Compound; Space group; Case; Theory; Remark; Formation energy from the elements [eV/atom]; experiment
Co4NiCu; P3m1; -; DFT-PBEsol; -; 0.05; -
Ga5NPAs3; Imm2; -; MACE-MPA-0 (machine-learned potential); -; -0.25; -
SrTiV2O8; P-3m1; initially P-3m1; DFT-r2SCAN; -; -2.98; -
Ba2Ag2ZnO2S2; I4/mmm; -; DFT-HSE06; -; -1.50; -
TaCo6Ge5; Cmmm; -; PET-OMat-S (machine-learned potential); -; -0.09; -
Hg3S2Te; Cc; P1 configuration; DFT-r2SCAN; doubtful; -0.18; -
TiMoVO6; P-31c; -; DFT-r2SCAN; -; -2.67; -
W2Ru7Ir; P3m1; -; DFT-PBEsol; -; 0.01; -
ordered Mo0.5W0.5S1.75Te0.25; P3m1; -; r2SCAN+D3(BJ); -; -0.89; -
YHfNi2; P4/mmm; -; DFT-PBEsol; -; -0.42; -
VWIn; P3m1; -; MACE-MPA-0 (machine-learned potential); -; 0.36; -
FeCoIn; I4mm; -; RPA@PBEsol; doubtful: it includes the strain energy of another functional's geometry; 0.06; -
Sc2In3YP6; P3m1; -; DFT-HSE06; doubtful: it includes the strain energy of another functional's geometry; -0.79; -
tantalum disulfide; R-3m; -; TM; doubtful: it includes the strain energy of another functional's geometry; -1.12; TaS2 (P63/mmc): formation enthalpy -354 kJ/mol (powder, Kubaschewski's thermochemical tables)
SrRhF6; R-3m; -; SevenNet-0 (machine-learned potential); -; -2.39; -
Co6GaAl5; Cmmm; -; DFT-HSE06; -; -0.40; -
half-Heusler ZrPtPb; -; -; DFT-PBEsol; -; -0.76; -
SrSnZnSb2; Cmc21; -; DFT-PBEsol; -; -0.41; -
PbSnTe2; P-1; P-1 order; r2SCAN+rVV10; doubtful: it includes the strain energy of another functional's geometry; -0.35; -
HgTlN3O6; R3; -; MACE-MPA-0 (machine-learned potential); -; -0.47; -
Ba5Sb2OTe; P4/mmm; -; DFT-HSE06; -; -1.74; -
TiV2Cr; Fm-3m; -; MACE-MPA-0 (machine-learned potential); -; 0.06; -
BaCuPS4; I-4; -; DFT-PBEsol; -; -0.85; -
LaRuCrSi2; I-4m2; -; DFT-PBEsol; -; -0.63; -
ordered NaRbTe0.5Se0.5; Imma; -; vdW-DF; doubtful: it includes the strain energy of another functional's geometry; -1.14; -
ordered PbZr0.5Ti0.5O3; P4/mmm; -; SevenNet-0 (machine-learned potential); -; -2.35; -
Ta3WSeTe7; R3m; -; r2SCAN+rVV10; -; -0.34; -
ScGa2; P6/mmm; -; RPA@r2SCAN; -; -0.56; -
C16H11ClO; P1; -; TM; doubtful: it includes the strain energy of another functional's geometry; -0.09; -
LiYCu4; F-43m; -; DFT-r2SCAN; -; -0.19; -
ordered W0.25Mo0.75S1.5Se0.5; Imm2; -; SevenNet-0+D3(BJ) (machine-learned potential); -; -0.95; -
Sc6TeS4; C2/m; -; MACE-MPA-0 (machine-learned potential); -; -1.55; -